compound  space group  system  method  calculated E_g [eV]  expt.
Na2SO3 (sodium sulphite)  No. 147  -  HSEsol  6.42  -
Zn3In2S6  No. 156  -  r²SCAN0  1.63  optical gap = 2.74 eV (extrapolated as for an indirect gap, at room temperature, by diffuse reflectance, on a powder)
orthorhombic yttrium trifluoride  No. 62  -  DFT-HSE06  10.08  -
defect chalcopyrite HgIn2Te4  -  geometry from r2SCAN plus rVV10 nonlocal correlation  PBE0  1.88  band gap = 0.86 eV (defect chalcopyrite (uncertain), 298 K)
beta-cadmium tellurite  -  -  PBE+D3  2.63  CdTeO3 (phase not stated): band gap = 3.9 eV (direct)
Ga4SnS7  No. 7  structure relaxed at the r²SCAN level  G₀W₀@PBE  3.50  band gap = 3.1 eV
rocksalt ferrous oxide  -  geometry optimized at the r²SCAN+U level  G₀W₀@HSE06  2.41  -
CaNb2O6 (calcium metaniobate)  No. 60  structure relaxed at the r²SCAN level  PBE0  6.11  -